First-principles data

We ran hybrid DFT (HSE06) on tetragonal BaNbAuAs2 (I-4m2, tetragonal) and found that its electronic density of states near the Fermi level (within about 0.2 eV) is 0.713 states/eV per atom.
When hexagonal ZrNbTiN3 (P6322, hexagonal) is calculated with HISS, the computed VBM–CBM gap is 0.00 eV.
We ran DFT (PBEsol) on beta-trisilicon tetranitride ([0001]–[11-20] shear strain: +2.25%) (remark: without LO-TO splitting) and found that its ω_max(Γ) is 1040 cm-1. Experiment gives unstrained Si3N4 (beta, P63/m) a highest zone-centre phonon of 1045 cm⁻¹ (ceramic, 300 K, micro-Raman).
We ran WC on RhCu2Al2 (P3m1) and found that its electronic density of states near the Fermi level (within about 0.2 eV) is 0.426 states/eV per atom.